{"formula": "molybdenum phosphide (MoP)", "sg": "P-6m2, #187", "xc": "LDA", "density of states within about 0.2 eV of the Fermi level [states/eV per atom]": 0.377, "mean Fermi velocity [10⁵ m/s]": 6.394}
{"formula": "A-type Y2O3", "sg": "P-3m1", "case": "+2% biaxial strain in the (10-10) plane", "observed": "unstrained Y2O3 (Ia-3): band gap 5.5 eV", "xc": "PBE", "calculated smallest direct gap [eV]": 4.546}
{"formula": "CdZnNb2Se7", "sg": "C2, #5", "case": "on the lattice of CdZnNb2S7", "xc": "PBEsol", "remark": "doubtful: the gap is so narrow that the bands may be crossed or inverted", "calculated smallest direct gap [eV]": 0.217}
{"formula": "titanium orthosilicate (TiSiO4)", "sg": "Cmmm, #65", "case": "-0.8% biaxial strain in the (001) plane", "xc": "SevenNet-0 (machine-learned potential)", "energy relative to the unstrained cell [meV/atom]": 1.456, "mean in-plane stress, positive in tension [GPa]": -3.166}
{"formula": "damiaoite (PtIn2)", "case": "at 2 GPa", "observed": "PtIn2 (Fm-3m) at ambient pressure: volume 21.48 Å³/atom (diffraction)", "xc": "PBEsol", "volume [Å³/atom]": 21.2}
{"formula": "Ba2STe", "sg": "R-3m, #166", "case": "+1.5% biaxial strain in the (0001) plane", "xc": "r2SCAN", "volume [Å³/atom]": 38.8}
{"formula": "CuTa3O8", "sg": "Pmmn", "xc": "HSEsol", "calculated smallest direct gap [eV]": 1.782}
{"formula": "Sc2Pb", "sg": "P6_3/mmc, #194", "xc": "PET-MAD-S 1.6 (machine-learned potential)", "formation energy [eV/atom]": -0.48}
{"formula": "cubic vanadium mononitride", "case": "on the lattice of VC", "observed": "VN (Fm-3m): Poisson's ratio 0.256 (film, VRH average of measured elastic constants); VN (cubic, Fm-3m): C44 138 GPa (epitaxial single-crystal film on MgO(001), 1.2 um thick, SAW velocity directional variation); unstrained VN (Fm-3m): Debye temperature 420 K (calorimetric)", "xc": "PBEsol", "elastic constant C44 [GPa]": 127.3, "largest spin moment on one atom [μB]": 0.000, "Poisson's ratio (Hill average)": 0.278, "longitudinal speed of sound in a polycrystal [km/s]": 9.154, "transverse speed of sound in a polycrystal [km/s]": 5.077, "elastic Debye temperature [K]": 816.6}
{"formula": "TaVO4", "sg": "Pmn2_1, #31", "xc": "PBEsol", "formation energy [eV/atom]": -2.63}
{"formula": "Ga3AlN4", "sg": "Cm, #8", "case": "+1.2% uniaxial strain along [001]", "xc": "GFN1-xTB (tight binding)", "volume [Å³/atom]": 12.9}
{"formula": "TaGe", "sg": "F-43m, #216", "xc": "PBEsol", "density of states within about 0.2 eV of the Fermi level [states/eV per atom]": 0.805, "mean Fermi velocity [10⁵ m/s]": 3.914}